Hf5Te4 (space group I4/m), (101) surface, 10.5 Å film; r2SCAN; average distance from each atom to its closest neighbor: 2.862 Å; slab thickness between the outermost nuclei: 9.421 Å; minimum interatomic distance: 2.805 Å
Ga2AlN3 (space group P-4m2), arsenic dopant on a nitrogen site (As_N) (site 1 of 3), on 1 of 24 sublattice sites; MS-PBEl; calculated largest gap near EF: 1.151 eV; calculated occupied-unoccupied gap: 1.151 eV; vs lab value: Ga2AlN3 (alloy, P63mc): band gap 4.09 eV (film, photoluminescence peak)